crystal  symmetry  observed  method  bulk modulus [GPa]
rutile NbO2  -  NbO2 (distorted rutile (alpha), I41/a): bulk modulus = 230 GPa (powder, equation of state from x-ray diffraction)  PBEsol  254
Co5CuSn6  P-3m1  -  PET-OMat-S (machine-learned potential)  100